r²SCAN run on CaCuP4O12 in C2/c, monoclinic finished: modulus of rigidity (G) = 19 GPa, tensile modulus = 49 GPa
HSE06 run on alpha-PbO in P4/nmm, tetragonal finished: calculated bandgap = 1.89 eV [experiment: band gap = 1.9 eV (tetragonal alpha-PbO, optical measurement)]
r²SCAN run on InRhVO6 in Pm, monoclinic finished: volumetric mass density = 5.57 g/cm³, decomposition energy ΔE_d (compound minus competing phases) = 53 meV/atom, cohesive energy of the solid = 5.07 eV per atom, density of states at the Fermi level = 0.14 per eV per atom
r2SCANh run on Mn4GeSe2 in I4/mmm, tetragonal finished: E_f = -0.66 eV per atom
r2SCAN+U run on KCuO2 in Fd-3m finished: site magnetic moment (max.) = 0.84 Bohr magnetons, spontaneous magnetization = 0.48 T, FM stabilisation energy against the most favourable competing order = 42 meV per magnetic atom
r2SCAN+rVV10 run on Ba4TeS5 in C2/m, monoclinic finished: volume per atom = 31.6 Å³ per atom
GGA-PBEsol run on Ti3VRu4Os4Ge4 in P-43m finished: net magnetic moment μ = 0.06 μ_B/atom
r²SCAN run on CuGeNbO5 in P3, trigonal, no spin finished: volumetric mass density = 5.64 g/cm³, cohesive energy of the solid = 5.53 eV per atom
r²SCAN run on (10-13)-oriented MnRhGe surface in P63/mmc, hexagonal finished: surface energy = 1.22 J/m^2
G0W0 with the Bethe-Salpeter equation (from r2SCAN) run on willemite (Zn2SiO4) finished: calculated optical gap E_opt from G_0W_0 plus the Bethe-Salpeter equation = 5.30 eV, energy of the lowest-lying direct excitonic state at the G₀W₀+BSE level = 5.30 eV, calculated excitonic binding energy entering the optical bandgap = 0.59 eV [experiment: band gap = 5.4 eV (willemite)]
r²SCAN run on Co3MoN4 in P-43m, cubic finished: compression modulus = 139 GPa
r2SCAN+rVV10 run on Gd2PdAuSe5 in P1, triclinic (remark: the magnetic order is undecided) finished: site magnetic moment (max.) = 7.01 Bohr magnetons, spontaneous magnetization = 0.76 T, magnitude of the spin polarization at the Fermi level = 14 %, FM stabilisation energy against the most favourable competing order = 0.0 meV per magnetic atom
r2SCAN+rVV10 run on FeHfZrS5 in P4/nmm, tetragonal finished: volume per atom = 19.4 Å³ per atom
r2SCAN+rVV10 run on Ga3S4 in P21/c, monoclinic finished: volume per atom = 22.7 Å³ per atom
r²SCAN run on TaNb4Fe4P4 in I4/m, tetragonal finished: net magnetic moment μ = 0.00 μ_B/atom
r²SCAN run on Sc3ZrN4 in P2/c, monoclinic finished: net magnetic moment μ = 0.00 μ_B/atom
HSE06 with spin-orbit coupling where it matters run on Ac2NiMnO6 in Fm-3m, cubic, carriers: electrons (remark: without spin-orbit coupling) finished: electron band mass = 0.69 m₀
r²SCAN run on La2Ni17 in R-3m, rhombohedral finished: E_f = -0.12 eV per atom
r²SCAN run on TlGeSe3 in P31, trigonal finished: volumetric mass density = 5.67 g/cm³, decomposition energy ΔE_d (compound minus competing phases) = 32 meV/atom, cohesive energy of the solid = 3.06 eV per atom
r²SCAN run on MgScTi3V3N8 in Cm, monoclinic finished: site magnetic moment (max.) = 1.45 Bohr magnetons, spontaneous magnetization = 0.00 T, magnitude of the spin polarization at the Fermi level = 0.00 %, FM stabilisation energy against the most favourable competing order = -177 meV per magnetic atom
r²SCAN run on GaHfN in Cccm, no spin finished: volume per atom = 14.5 Å³ per atom
r2SCAN+rVV10 run on Bi2IrVTe6 in P21, monoclinic finished: E_f = -0.27 eV per atom
r2SCAN+rVV10 run on YPt2P2 in I4/mmm, no spin finished: volumetric mass density = 10.77 g/cm³, cohesive energy of the solid = 5.64 eV per atom, density of states at the Fermi level = 0.286 per eV per atom
r²SCAN run on rocksalt CrN finished: E_f = -0.86 eV per atom [experiment: formation enthalpy = -28.3 kcal/mol (298 K)]